r2SCAN predicts that the (121) surface of BaMg5Ga2 in Immm has a surface energy of 0.7 J/m2.
G0W0 with spin-orbit coupling gives ordered Ga0.75Al0.25N in Pmn2_1 a calculated band gap of 4.2 eV. In experiments on Ga0.75Al0.25N (alloy, P63mc), the band gap is 3.95 eV (film, 106 nm, 300 K, spectroscopic ellipsometry).